Calculated properties

We ran PET-OMAD-S (machine-learned potential) on Ga7AlP3As5 (space group Cm) and found that its polycrystalline shear modulus in the Voigt-Reuss-Hill approximation is 39.33 GPa, its Young's modulus (Voigt–Reuss–Hill average) is 99.35 GPa, its Poisson's ratio (Voigt–Reuss–Hill average) is 0.263, its Vickers hardness predicted by an empirical model is 5.939 GPa, its longitudinal wave velocity of the polycrystalline aggregate is 5.104 km s⁻¹ and its transverse sound velocity vt of the polycrystalline aggregate is 2.895 km s⁻¹.
We ran SevenNet-l3i5 (machine-learned potential) on Co2GaSn (space group P4/mmm) (remark: doubtful: it relaxed to a cell whose proportions differ from the given one's by over 8%) and found that its polycrystalline shear modulus in the Voigt-Reuss-Hill approximation is 39.16 GPa, its Young's modulus (Voigt–Reuss–Hill average) is 107.2 GPa, its C11 is 202.9 GPa, its C12 is 108.5 GPa, its C13 is 103.5 GPa and its C33 is 182.8 GPa.
When B2 RbF is calculated with SevenNet-0 (machine-learned potential), the polycrystalline shear modulus in the Voigt-Reuss-Hill approximation is 7.62 GPa, the Young's modulus (Voigt–Reuss–Hill average) is 20.46 GPa, the E − E_rocksalt is 100.2 meV per atom and the Poisson's ratio (Voigt–Reuss–Hill average) is 0.342. Experimentally, RbF (Fm-3m) has a shear modulus of 12.7 GPa (single crystal, Voigt-Reuss-Hill average of single-crystal constants). Experimentally, RbF (NaCl structure, Fm-3m) has a Young's modulus of 33.35 GPa (polycrystal, 298 K, Voigt-Reuss-Hill average of single-crystal constants, from single-crystal elastic constants) and a Poisson's ratio of 0.299 (polycrystal, 298 K, Voigt-Reuss-Hill average of single-crystal constants, from single-crystal elastic constants).
When c-Si is calculated with PBEsol, the polycrystalline shear modulus in the Voigt-Reuss-Hill approximation is 61.44 GPa, the Young's modulus (Voigt–Reuss–Hill average) is 151.3 GPa, the structural energy difference relative to the Cmcm form is -92.68 meV per atom, the Poisson's ratio (Voigt–Reuss–Hill average) is 0.231 and the Vickers hardness predicted by an empirical model is 9.277 GPa. Experiment gives it a shear modulus of 66.5 GPa, a Young's modulus of 169 GPa (single crystal, bulk crystal), a Poisson's ratio of 0.28 (cubic) and a microindentation hardness of 1150 kgf/mm².
When L12 Ni3Si is calculated with SevenNet-l3i5 (machine-learned potential), the polycrystalline shear modulus in the Voigt-Reuss-Hill approximation is 79.14 GPa, the Young's modulus (Voigt–Reuss–Hill average) is 210.9 GPa, the C11 is 279.9 GPa, the C12 is 174.2 GPa, the C44 is 103.8 GPa and the Poisson's ratio (Voigt–Reuss–Hill average) is 0.332. Measurements on it find a Young's modulus of 139.3 GPa.
We ran PET-OMat-S (machine-learned potential) on TiMoN (space group P3m1) and found that its polycrystalline shear modulus in the Voigt-Reuss-Hill approximation is 103.0 GPa, its Young's modulus (Voigt–Reuss–Hill average) is 267.9 GPa, its C11 is 412.1 GPa, its C12 is 106.7 GPa, its C13 is 147.8 GPa and its C33 is 384.4 GPa.
When Rb3K3Ag2O2 (space group P-4m2) is calculated with AM05, the polycrystalline shear modulus in the Voigt-Reuss-Hill approximation is 11.12 GPa, the Young's modulus (Voigt–Reuss–Hill average) is 27.55 GPa, the C11 is 36.49 GPa, the C12 is 7.87 GPa and the C13 is 8.37 GPa.
We ran MACE-MPA-0 (machine-learned potential) on Pt3Ag (space group Pm-3m) and found that its polycrystalline shear modulus in the Voigt-Reuss-Hill approximation is 58.55 GPa, its Young's modulus (Voigt–Reuss–Hill average) is 159.0 GPa, its C11 is 235.6 GPa, its C12 is 161.5 GPa, its C44 is 79.58 GPa and its Poisson's ratio (Voigt–Reuss–Hill average) is 0.358.
When TaTe4 (space group P4/mcc) is calculated with PET-OMat-S (machine-learned potential), the polycrystalline shear modulus in the Voigt-Reuss-Hill approximation is 11.48 GPa, the Young's modulus (Voigt–Reuss–Hill average) is 30.60 GPa, the C11 is 39.74 GPa, the C12 is 32.43 GPa, the C13 is 6.81 GPa and the C33 is 111.8 GPa.
When Sc4Ti3O12 (space group R-3) is calculated with SevenNet-l3i5 (machine-learned potential), the polycrystalline shear modulus in the Voigt-Reuss-Hill approximation is 88.88 GPa, the Young's modulus (Voigt–Reuss–Hill average) is 228.5 GPa, the C11 is 339.7 GPa, the C12 is 162.5 GPa, the C13 is 120.3 GPa and the C33 is 195.1 GPa.
We ran PBEsol+D3(BJ) on hexagonal CdTe (Cmc21 symmetry before relaxation) and found that its polycrystalline shear modulus in the Voigt-Reuss-Hill approximation is 11.60 GPa, its Young's modulus (Voigt–Reuss–Hill average) is 32.13 GPa, its C11 is 62.59 GPa, its C12 is 41.95 GPa and its C13 is 33.90 GPa. As measured, CdTe (F-43m) has a shear modulus of 13.9 GPa (polycrystal) and a Young's modulus of 36.5 GPa (polycrystal, 298 K, hot-pressed Irtran).
When wurtzite GaP (space group P6_3mc) (at the lattice parameters of AlP) is calculated with PBEsol, the polycrystalline shear modulus in the Voigt-Reuss-Hill approximation is 51.61 GPa, the Young's modulus (Voigt–Reuss–Hill average) is 127.1 GPa, the C11 is 153.6 GPa, the C12 is 47.79 GPa and the C13 is 31.43 GPa. Experiment gives unstrained GaP (F-43m) a shear modulus of 55.3 GPa (isotropic average of measured elastic constants) and a Young's modulus of 142 GPa.
When LaLuSc2O6 (space group P-3m1) is calculated with MACE-MPA-0 (machine-learned potential), the polycrystalline shear modulus in the Voigt-Reuss-Hill approximation is 61.14 GPa, the Young's modulus (Voigt–Reuss–Hill average) is 160.7 GPa, the C11 is 217.0 GPa, the C12 is 113.6 GPa, the C13 is 108.2 GPa and the C33 is 202.6 GPa.
When Ti2CO (space group P-6m2) is calculated with SevenNet-0 (machine-learned potential), the polycrystalline shear modulus in the Voigt-Reuss-Hill approximation is 110.4 GPa, the Young's modulus (Voigt–Reuss–Hill average) is 283.9 GPa, the C11 is 385.0 GPa, the C12 is 154.7 GPa, the C13 is 116.8 GPa and the C33 is 440.4 GPa.
We ran optB88-vdW on MoSSe (space group P-3m1) and found that its polycrystalline shear modulus in the Voigt-Reuss-Hill approximation is 32.11 GPa, its Young's modulus (Voigt–Reuss–Hill average) is 79.64 GPa, its C11 is 185.9 GPa, its C12 is 48.98 GPa and its C13 is 11.65 GPa.
We ran PET-MAD-S 1.6 (machine-learned potential) on ScY6Li (space group P-6m2) and found that its polycrystalline shear modulus in the Voigt-Reuss-Hill approximation is 15.23 GPa, its Young's modulus (Voigt–Reuss–Hill average) is 39.65 GPa, its C11 is 58.63 GPa, its C12 is 27.31 GPa, its C13 is 16.58 GPa and its C33 is 62.15 GPa.
We ran PET-OMat-S (machine-learned potential) on PbO (space group P42/mmc) and found that its polycrystalline shear modulus in the Voigt-Reuss-Hill approximation is 20.06 GPa, its Young's modulus (Voigt–Reuss–Hill average) is 53.65 GPa, its C11 is 81.06 GPa, its C12 is 16.88 GPa, its C13 is 48.55 GPa and its C33 is 160.0 GPa.
When TiCo2Al (space group P4/mmm) is calculated with SevenNet-l3i5 (machine-learned potential), the polycrystalline shear modulus in the Voigt-Reuss-Hill approximation is 58.67 GPa, the Young's modulus (Voigt–Reuss–Hill average) is 159.8 GPa, the C11 is 272.7 GPa, the C12 is 131.9 GPa, the C13 is 170.5 GPa and the C33 is 239.1 GPa.
When InAlN2 (space group R-3m) is calculated with PET-OMat-S (machine-learned potential), the polycrystalline shear modulus in the Voigt-Reuss-Hill approximation is 118.4 GPa, the Young's modulus (Voigt–Reuss–Hill average) is 293.9 GPa, the C11 is 374.4 GPa, the C12 is 126.2 GPa, the C13 is 69.47 GPa and the C33 is 422.2 GPa.
When BaSr2PAs (space group P4mm) is calculated with PET-OMat-S+D3(BJ) (machine-learned potential), the polycrystalline shear modulus in the Voigt-Reuss-Hill approximation is 4.26 GPa, the Young's modulus (Voigt–Reuss–Hill average) is 12.05 GPa, the C11 is 40.06 GPa, the C12 is 10.54 GPa, the C13 is 19.63 GPa and the C33 is 30.36 GPa.
When Ag4HfS4 (space group I-42m) is calculated with PET-OMAD-S (machine-learned potential), the polycrystalline shear modulus in the Voigt-Reuss-Hill approximation is 17.05 GPa, the Young's modulus (Voigt–Reuss–Hill average) is 46.38 GPa, the C11 is 94.07 GPa, the C12 is 45.81 GPa, the C13 is 42.96 GPa and the C33 is 60.66 GPa.
We ran SevenNet-0 (machine-learned potential) on PdCu5Sn2 (space group Pm) and found that its polycrystalline shear modulus in the Voigt-Reuss-Hill approximation is 19.86 GPa, its Young's modulus (Voigt–Reuss–Hill average) is 56.43 GPa, its Poisson's ratio (Voigt–Reuss–Hill average) is 0.421, its longitudinal wave velocity of the polycrystalline aggregate is 3.956 km s⁻¹, its transverse sound velocity vt of the polycrystalline aggregate is 1.464 km s⁻¹ and its elastic-constant Debye temperature TD is 201.4 K.
We ran PET-OMat-S+D3(BJ) (machine-learned potential) on Cd2HgSe3 (space group P3m1) and found that its polycrystalline shear modulus in the Voigt-Reuss-Hill approximation is 13.58 GPa, its Young's modulus (Voigt–Reuss–Hill average) is 37.28 GPa, its C11 is 72.00 GPa, its C12 is 39.18 GPa, its C13 is 34.97 GPa and its C33 is 75.85 GPa.
When CuSbTe2 (space group Pnma) is calculated with PET-OMAD-S+D3(BJ) (machine-learned potential), the polycrystalline shear modulus in the Voigt-Reuss-Hill approximation is 14.56 GPa, the Young's modulus (Voigt–Reuss–Hill average) is 39.51 GPa and the Poisson's ratio (Voigt–Reuss–Hill average) is 0.357.